Simulation summary

crystal & symmetry & system & functional & remark & result & experimental value \\
\hline
hexagonal Laves phase YOs2 & - & (0001)-plane biaxial strain: -3% & r2SCAN & doubtful & strain-induced change in total energy 40.49 meV per atom & - \\
Ge5SiN8 & R-3m & - & HSE06@PBE & - & calculated energy band gap 3.41 eV & - \\
Ge2Sc2Te5 & P-3m1 & P-3m1 order with 14% unlike pairs & SCAN & doubtful: it includes the strain energy of another functional's geometry & total energy minus that of the P-3m1 configuration in which 29% of pairs are unlike 0.441 meV per atom & - \\
In3TeSeS & Cm & (100)-plane biaxial strain: +2% & r2SCAN+rVV10 & - & hole conductivity effective mass (directional harmonic mean) 0.243 m0 & - \\
Ba2AgSb & Fm-3m & shear strain of +3.38% between the [110] and [001] directions & revPBE+D3(BJ) & - & lowest optical phonon frequency at Γ (imaginary shown as negative) 63.65 cm-1 & - \\
triclinic NiV2O6 & - & +2% strain along [001], no Poisson relaxation & PBEsol & - & largest on-site spin moment 1.395 Bohr magnetons; strain-induced change in total energy 2.509 meV per atom; σ (uniaxial, tension positive) 3.790 GPa & - \\
VAgIn2P7 & P2_1/m & - & PBE & - & volume per atom 20.9 Å^3/atom & - \\
MgSc2PbO6 & Imm2 & - & SevenNet-l3i5+D3(BJ) (machine-learned potential) & - & lowest optical phonon frequency at Γ (imaginary shown as negative) 42.24 cm-1 & - \\
InAlSb2 & P-4m2 & +0.5% uniaxial strain along [100] & GW (G₀W₀@LDA) & - & calculated smallest direct gap 0.939 eV & - \\
Cu2ClBr & P3m1 & - & LDA & - & hole conductivity effective mass (directional harmonic mean) 0.495 m0 & - \\
GeTeO4 & Cmmm & 5 GPa & MS2 & - & electron effective mass m* 0.81 m0 & - \\
CaSO4 & Pmn2_1 & - & PBE & - & electron effective mass m* 0.53 m0 & - \\
Li2PdIn & F-43m & +2.25% axial strain in the [111] direction & rSCAN & - & electronic DOS in a window of about ±0.2 eV centered on the Fermi energy 0.351 states/eV per atom; avg. Fermi velocity vF 9.357 10⁵ m/s & - \\
ScAlN2 & P4/mmm & - & PBE & - & single-crystal elastic constant C33 368.7 GPa; single-crystal elastic constant C44 196.4 GPa & - \\
CdZnTe2 & R3m & -2.25% (0001) biaxial strain, out-of-plane dimension fixed & MACE-MPA-0 (machine-learned potential) & without LO-TO splitting & highest optical phonon frequency at Γ 168 cm-1 & - \\
2H-SnS2 & P-3m1 & - & PBE+D3(BJ) & - & static εr 15.3 & static permittivity = 17.8 (in the basal plane) \\
MgSiN2 & P3m1 & - & mBJ & - & calculated energy band gap 2.43 eV & MgSiN2 (Pna21): band gap = 5.6 eV (X-ray emission and absorption) \\
Cu3Au-type Ni3Mn & - & - & TPSS & - & electronic DOS in a window of about ±0.2 eV centered on the Fermi energy 0.883 states/eV per atom; near-EF spin polarization 5.18 %; largest on-site spin moment 3.163 Bohr magnetons & ordered moment = 3.15 μB (for Mn, atomically ordered alloy, approximate value) \\
Sc4AlN5 & R-3m & (0001)-plane biaxial strain: +1.2% & WC & doubtful: the gap is so narrow that the bands may be crossed or inverted & calculated smallest direct gap 1.280 eV & - \\
InAlSeTe2 & R3m & - & LDA & - & electronic DOS in a window of about ±0.2 eV centered on the Fermi energy 0.313 states/eV per atom & - \\
Zr2CO & R-3m & - & PBE & - & lattice parameter a 3.288 Å; c-axis length 16.32 Å; density 6.864 g/cm³; average distance from each atom to its closest neighbor 2.305 Å & - \\
Ti4CN3 & C2/m & (001)-plane biaxial strain: +1.5% & PBEsol & - & electronic DOS in a window of about ±0.2 eV centered on the Fermi energy 0.365 states/eV per atom; strain-induced change in total energy 8.023 meV per atom; average of the two in-plane principal stresses (tension taken as positive) 9.029 GPa & - \\
BaPbZr2O6 & Pmm2 & (001)-plane biaxial strain: -2% & HSE06@PBE & - & calculated smallest direct gap 5.140 eV & - \\
NiIn2F8 & P2_1/c & - & PBE+U & - & formation energy -2.60 eV per atom & - \\